Simulation summary

## Sn2Ge5Si (space group P3m1)
PBEsol+D3 results
formation energy: 0.07 eV per atom

## anti-CdCl2-type Cs2O (space group R-3m, No. 166), +1% biaxial strain in the (0001) plane
DFT (PBEsol) results
volume: 34.3 Å³ per atom
measured: unstrained Cs2O (R-3m): volume 33.10 Å³/atom (diffraction)

## Sr-åkermanite (Sr2MgSi2O7)
SevenNet-0 (machine-learned potential) results
formation energy: -3.03 eV per atom
measured: formation enthalpy -921.74 kcal/mol, or -3.3309 eV/atom (298 K)

## MgZn4S5 (space group R3m, No. 160), +1% biaxial strain in the (0001) plane
DFT (PBE) results
theoretical smallest direct gap: 2.292 eV

## La2BiAlO6 (space group P4/mmm, No. 123)
MACE-MPA-0 (machine-learned potential) results
volume: 14.2 Å³ per atom

## ZrMoN2 (space group P-6m2, No. 187), +0.75% biaxial strain in the (0001) plane
DFT (PBE) results
density of states within about 0.2 eV of the Fermi level: 0.258 states/eV per atom
energy relative to the unstrained cell: 1.987 meV/atom
mean in-plane stress, positive in tension: 4.042 GPa

## HfTaNbSi3 (space group I4mm, No. 107)
SevenNet-l3i5 (machine-learned potential) results
elastic constant C11: 219.8 GPa
elastic constant C12: 207.2 GPa
elastic constant C13: 38.44 GPa
elastic constant C33: 384.6 GPa
elastic constant C44: -11.34 GPa

## KNiO2 (space group I-42d, No. 122)
DFT (LDA) results
largest spin moment on one atom: 1.145 μB